Computed values

Q: What does PBE give for BaSrCa₂Nb₄O₁₂ (I4mm)?
A: The ΔEf is -2.79 eV atom⁻¹.

Task: estimate the WC result for MgSc₄In₂HfO₁₂ (C2).
Answer: ΔEf -2.89 eV atom⁻¹

Task: estimate the PBE+D3(BJ) result for Al4SnGeSi2O14 (Cm) (remark: doubtful: it includes the strain energy of another functional's geometry).
Answer: ΔEf -2.50 eV atom⁻¹

Q: What does r2SCAN give for MgZnCd₂O₄ (Cmc2₁)?
A: The ΔEf is -1.73 eV atom⁻¹.

Task: estimate the PBE result for BaSrAlNbO₆ (I4/mmm) (remark: doubtful: it includes the strain energy of another functional's geometry).
Answer: ΔEf -2.89 eV atom⁻¹

Q: What does PBE give for a 2D sheet of Janus PtSSe (P3m1) (1L) (remark: doubtful: it includes the strain energy of another functional's geometry)?
A: The ΔEf is -0.36 eV atom⁻¹.

Q: What does LDA give for ordered PdTe₀.₂₅Se₁.₇₅ (R3)?
A: The ΔEf is -0.31 eV atom⁻¹.

Task: estimate the PET-OMat-S (machine-learned potential) result for HfTi₅Cr₂N₈ (I4/mmm) (remark: not the ground state).
Answer: ΔEf -1.44 eV atom⁻¹

Q: What does PBE+D4 give for Li₂Zn (R3m)?
A: The ΔEf is -0.02 eV atom⁻¹.

Task: estimate the SevenNet-0 (machine-learned potential) result for alpha-quartz SiO2 (P3121).
Answer: ΔEf -2.84 eV atom⁻¹
Measurements on it find a formation enthalpy of -910.9 kJ/mol (298 K, Kubaschewski thermochemical tables).

Task: estimate the BLYP result for Nb₂SC (Imm2) (remark: doubtful: it includes the strain energy of another functional's geometry).
Answer: ΔEf -0.63 eV atom⁻¹

Q: What does PBEsol give for TiTaSi4 (Amm2)?
A: The ΔEf is -0.52 eV atom⁻¹.

Q: What does PBEsol give for Al₅InGa₂P₂As₆ (Pm)?
A: The ΔEf is -0.39 eV atom⁻¹.

Q: What does PET-MAD-S 1.6 (machine-learned potential) give for HfNbAlC (P3̄m1)?
A: The ΔEf is -0.69 eV atom⁻¹.

Task: estimate the vdW-DF-cx result for NiCu₂ (Fm3̄m) (remark: doubtful: it includes the strain energy of another functional's geometry).
Answer: ΔEf 0.50 eV atom⁻¹

Task: estimate the PET-MAD-S 1.6 (machine-learned potential) result for Hf₄CN₃ (Pm3̄m).
Answer: ΔEf -1.76 eV atom⁻¹

Task: estimate the SevenNet-l3i5 (machine-learned potential) result for ordered Cd₀.₅Zn₀.₅O (Cmmm).
Answer: ΔEf -1.19 eV atom⁻¹

Task: estimate the LAK result for Mg3CdSSeTe2 (Pmm2) (remark: doubtful: it includes the strain energy of another functional's geometry).
Answer: ΔEf -1.08 eV atom⁻¹

Task: estimate the PET-OMat-S (machine-learned potential) result for TiTa (Cmmm).
Answer: ΔEf 0.06 eV atom⁻¹

Task: estimate the LDA result for NbWHfTiO₈ (Pm).
Answer: ΔEf -3.11 eV atom⁻¹

Q: What does PBEsol give for Zr₃Ta₃Al₂C₄ (P3̄m1)?
A: The ΔEf is -0.75 eV atom⁻¹.

Q: What does PBE give for AlGaN2 (Cm)?
A: The ΔEf is -0.91 eV atom⁻¹.

Q: What does SevenNet-l3i5 (machine-learned potential) give for HfTi₃S₄O₄ (Cmmm)?
A: The ΔEf is -1.99 eV atom⁻¹.

Q: What does PET-OMat-S (machine-learned potential) give for SnCSi₄ (Cm)?
A: The ΔEf is 0.42 eV atom⁻¹.